Computed values

We ran HSE06 on Bi2 Cd1 K2 Rb2 (space group R-3m, no. 166) and found that its theoretical minimum direct band gap is 0.947 eV.

When Pb3 Se4 Sn1 (space group C2/m, no. 12) is calculated with PBE0, the theoretical minimum direct band gap is 0.970 eV.

We ran r2SCAN on lead metastannate (space group R-3, no. 148) (+3% uniaxial strain along [1-100]) and found that its theoretical minimum direct band gap is 3.610 eV. In experiments on unstrained PbSnO3 (Fd-3m), the band gap is 2.8 eV (powder, UV-vis diffuse reflectance).

We ran HSEsol on AgZn2GaO4 (space group I-42m) and found that its theoretical minimum direct band gap is 1.767 eV.

We ran HSE06+D3 on C5H4N2O3Se2 (space group P-1, no. 2) and found that its theoretical minimum direct band gap is 3.358 eV.

We ran PBEsol+D3 on LaBiIn2O6 (space group Pmn21) and found that its theoretical minimum direct band gap is 2.734 eV.

We ran GW (G0W0 from HSE06) on C1 Ge1 O4 (space group I-4, no. 82) and found that its theoretical minimum direct band gap is 9.147 eV and its median optical transition energy is 16.06 eV.

We ran HSE06 on Sc4P2SbAsO16 (space group Immm) and found that its theoretical minimum direct band gap is 2.747 eV and its median optical transition energy is 10.74 eV.

When Ge5 Pb3 Se2 Te6 (space group Cm, no. 8) (+1% uniaxial strain along [100]) is calculated with r2SCAN, the theoretical minimum direct band gap is 0.645 eV.

We ran B3PW91 on CH4N2Se (space group Pmc21, no. 26) (on the lattice of CH4N2S) (remark: doubtful: a control may not isolate what it is meant to, or may not be quite as described) and found that its theoretical minimum direct band gap is 4.390 eV.

When Ca1 H2 S2 (space group P-3m1, no. 164) is calculated with r2SCAN+rVV10+SOC, the theoretical minimum direct band gap is 4.205 eV.

We ran HSE06@PBE on alpha-silver antimony sulfide (space group C2/c, no. 15) (+1.2% biaxial strain in the (100) plane) and found that its theoretical minimum direct band gap is 2.317 eV. As measured, unstrained AgSbS2 (miargyrite, C2/c) has a band gap of 1.7 eV.

We ran HSE12 on AuAl3In2Se8 (space group P-4) (on the lattice of AgAl3In2Se8) and found that its theoretical minimum direct band gap is 1.982 eV and its median optical transition energy is 6.455 eV.

We ran r2SCAN0 on barium metaphosphate (space group C2/c, no. 15) and found that its theoretical minimum direct band gap is 8.364 eV.

We ran evGW@r2SCAN on Bi3 O2 S3 (space group I4/mmm, no. 139) and found that its theoretical minimum direct band gap is 0.872 eV.

We ran GW (G0W0 from r2SCAN) on C16H11ClO (space group P1, no. 1) and found that its theoretical minimum direct band gap is 4.159 eV.

We ran r2SCAN+D3(BJ) on C3 F6 (space group P-1, no. 2) (at 1 GPa) and found that its theoretical minimum direct band gap is 5.447 eV.

When lanthanum stannate pyrochlore (+1.5% uniaxial strain along [110]) is calculated with GW (G0W0 from r2SCAN), the theoretical minimum direct band gap is 4.544 eV. Experimentally, unstrained La2Sn2O7 (pyrochlore, Fd-3m) has a band gap of 4.5 eV.

When SnBi4S7 (space group Cm) (-3% uniaxial strain along [100]) is calculated with B3PW91, the theoretical minimum direct band gap is 1.238 eV.

When carbon diselenide (space group Pbcn, no. 60) is calculated with HSE12s, the theoretical minimum direct band gap is 3.068 eV and the hole effective mass mh* harmonically averaged over directions is 0.925 m₀.

We ran r2SCAN+D3(BJ) on Hf3 Se8 Ti1 (space group R-3m, no. 166) (at 1.5 GPa) and found that its theoretical minimum direct band gap is 0.187 eV.

We ran PBEsol+D3 on Cd6 S1 Se1 Te8 Zn4 (space group P1, no. 1) (-0.5% biaxial strain in the (001) plane) and found that its theoretical minimum direct band gap is 0.750 eV.

When Ge5 S2 Se1 Te2 (space group I4mm, no. 107) is calculated with HSE06, the theoretical minimum direct band gap is 0.825 eV and the median optical transition energy is 1.892 eV.

When Cd1 In1 P1 S1 (space group R3m, no. 160) is calculated with B3LYP, the theoretical minimum direct band gap is 1.645 eV.

When C7H9NO6S (space group P-1, no. 2) (at 1 GPa) is calculated with HSE06+D3(BJ), the theoretical minimum direct band gap is 4.266 eV.

We ran LDA on Tl2CuAuI6 (space group I4/mmm) and found that its theoretical minimum direct band gap is 0.729 eV.

We ran HSE06+D3 on osmium(VIII) oxide (space group I-42m, no. 121) (at 2 GPa) and found that its theoretical minimum direct band gap is 4.665 eV and its hole effective mass mh* harmonically averaged over directions is 3.851 m₀.

We ran HSE06+D3 on C4H12Cl2PtS2 (space group P21/c) and found that its theoretical minimum direct band gap is 4.051 eV.

We ran WC on Bi1 Lu1 O4 (space group I41/amd, no. 141) and found that its theoretical minimum direct band gap is 0.856 eV.

We ran LDA on Al2 As5 B2 Ga1 (space group R3m, no. 160) and found that its theoretical minimum direct band gap is 0.269 eV.

When BaSiSb2O8 (space group C2/m) is calculated with mBJ, the theoretical minimum direct band gap is 4.311 eV.

We ran HISS on C6H6N4O2 (space group P-1, no. 2) (-2% biaxial strain in the (100) plane) and found that its theoretical minimum direct band gap is 4.685 eV.